- CaZrO2F2 (R3m, No. 160): revPBE volume 13 Å3/atom
- MgCdSSe (Pmm2, No. 25), under biaxial strain of -1% in the (001) plane: GW (G₀W₀@PBE) theoretical lowest direct band-gap energy E_dir 2.781 eV
- InVP2I2 (Pm, No. 6): DFT (LDA) (remark: doubtful: the gap is so narrow that the bands may be crossed or inverted) theoretical lowest direct band-gap energy E_dir 0.586 eV
- V2CSi (R-3m, No. 166), under biaxial strain of +1.5% in the (0001) plane: DFT-PBEsol theoretical bandgap energy 0.0 eV
- scheelite-type KTcO4, at a pressure of 9 GPa: DFT (LDA) volume 13 Å3/atom [experiment: KTcO4 (I41/a) at ambient pressure: volume = 16.99 Å³/atom (diffraction)]
- SnPb5C4Ge2 (P3m1, No. 156), at a pressure of 2 GPa: DFT-PBEsol theoretical bandgap energy 0.0 eV
- CaF2-type NiSi2: DFT-PBE compression modulus 145 GPa
- WReS3Se (P3m1, No. 156): MACE-MPA-0 (machine-learned potential) (remark: doubtful: it includes the strain energy of another functional's geometry) ΔHf -0.5 eV atom⁻¹
- TiSiO4 (P63mc, No. 186): DFT-PBE (remark: doubtful) directionally averaged hole effective mass (harmonic mean) 1.826 m_0
- Ti2CoCu (P4/mmm), +0.5% biaxial strain in the (100) plane: DFT-PBEsol volume 13 Å3/atom
- LaRu3GeSi (P6/mmm, No. 191): DFT-PBE (remark: doubtful: it includes the strain energy of another functional's geometry) relative energy vs. P-6c2 ordering -6.408 meV per atom
- B4 MgO, +0.8% axial strain in the [0001] direction: GW (G₀W₀@PBE) theoretical bandgap energy 5.7 eV [experiment: unstrained MgO (phase not stated): band gap = 7.8 eV (bulk value, approximate)]
- CoSi (Pnma, No. 62): DFT-PBE D(E) averaged from about 0.4 eV below to about 0.4 eV above EF 0.501 states/eV per atom, DOS spin polarization near EF -12.83 %, max. atomic spin moment ms 0.291 μB
- CuAu-ordered CuInSe2, at a pressure of 0.5 GPa: DFT-PBEsol theoretical bandgap energy 0.0 eV [experiment: CuInSe2 (chalcopyrite, I-42d) at ambient pressure: band gap = 1.02 eV]
- RuCuAl4 (Cmmm, No. 65): DFT-r2SCAN D(E) averaged from about 0.2 eV below to about 0.2 eV above EF 0.290 states/eV per atom
- orthorhombic ZnSiN2 (Pna21), -3% uniaxial strain along [001], other dimensions held: GLLB-SC directionally averaged hole effective mass (harmonic mean) 1.198 m_0
- ordered Na0.8Li0.2F (R-3m, No. 166): DFT-PBEsol ΔHf -2.7 eV atom⁻¹
- Cd3SeTe2 (P3m1, No. 156): PET-MAD-S 1.6 (machine-learned potential) wavenumber of the lowest-lying optical phonon at the Brillouin zone centre (negative if imaginary) 24.17 cm-1
- ScInO3 (Cm): DFT-PBE average electron effective mass 0.32 m_0
- Bi3AlO6 (Imm2, No. 44): HSE06@PBE theoretical bandgap energy 2.2 eV
- LuGa2AlO6 (Cm, No. 8): DFT-PBE average electron effective mass 0.33 m_0
- MgCoO2 (R-3m, No. 166), at a pressure of 6 GPa: DFT-PBEsol net spin moment 0.8 μ_B/atom
- Ga2Al2Sb3As (R3m), -0.5% biaxial strain in the (11-20) plane: CHGNet 0.3.0 (machine-learned potential) volume 28 Å3/atom
- TaCo2Al (P4/mmm, No. 123): MACE-MPA-0 (machine-learned potential) (remark: doubtful: it relaxed to a cell whose proportions differ from the given one's by over 8%) compression modulus 207 GPa
- AuIn2 (Fm-3m): DFT-PBE compression modulus 55 GPa
- TiSiC2 (P63mc, No. 186): SevenNet-0 (machine-learned potential) volume 12 Å3/atom
- rhombohedral AlF3: DFT-PBEsol εs 5 [experiment: static permittivity = 6]
- CdTaSbO6 (F-43m, No. 216): SevenNet-0+D3(BJ) (machine-learned potential) (remark: without LO-TO splitting) maximum zone-center phonon frequency (no LO-TO splitting) 951 cm-1
- marcasite-type RuSb2, under biaxial strain of +0.75% in the (100) plane: PET-OMat-S (machine-learned potential) volume 22 Å3/atom [experiment: unstrained RuSb2 (Pnnm): volume = 21.05 Å³/atom (diffraction)]
- PtCoO2 (R-3m): DFT-PBEsol a 2.807 Å, cell length c 17.73 Å, mass density 11.77 g cm⁻³, avg. NN distance rNN 1.912 Å [experiment: a = 2.82, c = 17.8 Å (delafossite)]
- ScGe2NbO6 (Amm2, No. 38), under biaxial strain of -3% in the (001) plane: DFT-HSE06 theoretical bandgap energy 4.0 eV
- Fe6Co6PtNi (P4mm, No. 99), +1% (100) biaxial strain, out-of-plane dimension fixed: EAM (force field) E(ε) − E(0) 2.753 meV per atom, ⟨σ∥⟩ (tension positive) 3.772 GPa